First-principles data

1. BeGa₂O₄ (beryllium gallium oxide) [P2₁/m]: GFN1-xTB (tight binding) volume 11.8 Å³/atom
2. YSc2InN4 [P4mm], at 7.5 GPa: MACE-MPA-0 (machine-learned potential) volume 12.3 Å³/atom
3. HfTa₂W₂C₅ (hafnium tantalum tungsten carbide) [Imm2], [010] axis strained uniaxially by +1.2%: DFT-PBEsol volume 10.9 Å³/atom
4. rock-salt hafnium monocarbide [Fm-3m], +1% biaxial strain parallel to (001): DFT-PBEsol volume 12.4 Å³/atom
5. anti-CdI2-type tungsten semicarbide: optB88-vdW volume 12.7 Å³/atom
6. CrRuAs₂ (chromium ruthenium arsenide) [Pmc2₁]: MACE-MPA-0 (machine-learned potential) volume 15.2 Å³/atom
7. C₂Ge₅Si [R3m], +2% biaxial strain parallel to (0001): PET-MAD-S 1.6 (machine-learned potential) volume 17.2 Å³/atom
8. rutile TiO2 [P42/mnm], at 12 GPa: DFT (LDA) volume 9.6 Å³/atom [experiment: TiO2 (P42/mnm) at ambient pressure: volume = 10.41 Å³/atom (diffraction)]
9. Ir (iridium): AM05 volume 14.0 Å³/atom [experiment: volume = 14.15 Å³/atom (diffraction)]
10. NaBeSb (sodium beryllium antimonide) [P6₃/mmc], -0.8% biaxial strain parallel to (0001): SevenNet-0+D3(BJ) (machine-learned potential) volume 21.9 Å³/atom [experiment: unstrained NaBeSb (P63/mmc): volume = 23.10 Å³/atom (diffraction)]
11. Ti2CN [Cmmm]: DFT-r2SCAN volume 9.8 Å³/atom
12. HfZrC2 [R-3m], at 5 GPa: SevenNet-l3i5 (machine-learned potential) volume 12.6 Å³/atom
13. GaIn₃SSe₃ [P3m1], +3% biaxial strain parallel to (0001): DFT (LDA) volume 27.2 Å³/atom
14. ZrAg₃B₂ (zirconium silver boride) [P6/mmm]: PET-OMat-S (machine-learned potential) volume 14.7 Å³/atom
15. alpha-lithium metaaluminate: DFT (LDA) volume 7.8 Å³/atom [experiment: LiAlO2 (P41212): volume = 10.43 Å³/atom (345 K, diffraction)]
16. GeSi [P2₁/m], +2% biaxial strain parallel to (001): GFN1-xTB (tight binding) volume 23.7 Å³/atom
17. Zn₆GaAl₃O₁₂ (zinc gallium aluminum oxide) [Cm]: DFT-r2SCAN volume 10.7 Å³/atom
18. AuScBr4 [C2/m]: PBE+D3(BJ) volume 29.3 Å³/atom
19. WS₃ (tungsten trisulphide) [P4/nmm]: GFN1-xTB (tight binding) (remark: doubtful: it relaxed to a cell whose proportions differ from the given one's by over 8%) volume 26.8 Å³/atom
20. SrSnRhO₄ (strontium tin rhodium oxide) [I4mm]: MACE-MPA-0 (machine-learned potential) volume 14.0 Å³/atom
21. YMn₃Co intermetallic [R-3m]: DFT-PBE volume 16.1 Å³/atom
22. PbSi5Ge6 [P3m1], +3% uniaxial strain along [0001]: PET-OMAD-S (machine-learned potential) volume 23.0 Å³/atom
23. Ga₂AlN₃ (gallium aluminum nitride) [Cm], [100] axis strained uniaxially by +1.5%: PET-MAD-S 1.6 (machine-learned potential) volume 11.1 Å³/atom
24. BaFeF₄ (barium iron fluoride) [Cmc2₁], spin-restricted: WC volume 13.8 Å³/atom [experiment: BaFeF4 (Cmc21): volume = 15.33 Å³/atom (diffraction)]